Computed values

Crystal, Space group, Theory, Result, lab value
In2AlAs2Sb, "I-4m2, no. 119", r2SCAN, a 4.326 Å; c 18.25 Å; crystal density 5.137 g/cc; mean NN distance 2.605 Å, -
rock-salt niobium carbide, "Fm-3m, no. 225", PBEsol, a 4.450 Å; crystal density 7.909 g/cc; mean NN distance 2.225 Å, "a = 4.468 Å (powder, X-ray Rietveld refinement), density 7.82 g/cm³ (face-centred cubic)"